Computed values

Ti$_{3}$SnO$_{8}$ (P2)
functional: r²SCAN
min. Ti–1NN distance: 1.861 Å
longest Ti–X distance (X = first-shell neighbor): 2.151 Å

tungsten diselenide (P$\bar{6}$m2), P = 2 GPa
functional: rev-vdW-DF2
volume: 20.4 Å³/atom
measured: WSe2 (P63/mmc) at ambient pressure: volume 20.15 Å³/atom (diffraction)

GaBiS2 (C2/c)
functional: HSE06
DOS near E$_{F}$ (about ±0.4 eV): 0.085 states/eV per atom

Ti6Al2O (Fm-3m)
functional: r²SCAN
theoretical density: 4.380 g cm⁻³
average distance from each atom to its closest neighbor: 2.286 Å
a: 8.151 Å
mean bond length between the Al site and its 12 nearest neighbours: 2.883 Å

La$_{2}$FeIr$_{4}$Sn$_{3}$ (P$\bar{4}$m2), at the lattice parameters of La$_{2}$FeIr$_{4}$Ge$_{3}$
functional: PBEsol+DMFT
calculated energy band gap: 0.00 eV

selenium(IV) oxide (Pmc2$_{1}$), under biaxial strain of -1% in the (010) plane
functional: HSE06+D3
calculated direct gap E$_{g}$,dir: 5.608 eV
median photon energy of the optical transitions: 9.182 eV
E$_{strain}$: 0.843 meV per atom
half-trace of the in-plane stress tensor (compression negative): -0.815 GPa

Cs$_{2}$NaInClF$_{5}$ (I4mm)
functional: PBEsol
volume: 19.7 Å³/atom

TiAuNiGa (F$\bar{4}$3m)
functional: HSE06
remark: doubtful: it includes the strain energy of another functional's geometry
enthalpy of formation: -0.40 eV per atom

magnesium boron nitride (P4/mmm), under biaxial strain of +0.75% in the (100) plane
functional: PBEsol
wavenumber of the lowest-lying optical phonon at the Brillouin zone centre (negative if imaginary): 144.7 cm⁻¹

Sr$_{2}$HfMoO$_{6}$ (Fm$\bar{3}$m)
functional: rMS-RPBEl
remark: doubtful: a missing or small moment may come from starting with too little spin, or none
DOS near E$_{F}$ (about ±0.2 eV): 0.452 states/eV per atom

In$_{3}$TiCu$_{2}$O$_{6}$ (C2/m)
functional: MACE-MPA-0 (machine-learned potential)
wavenumber of the lowest-lying optical phonon at the Brillouin zone centre (negative if imaginary): -95.96 cm⁻¹

MgLa2 (I4/mmm)
functional: r²SCAN
K$_{0}$: 28 GPa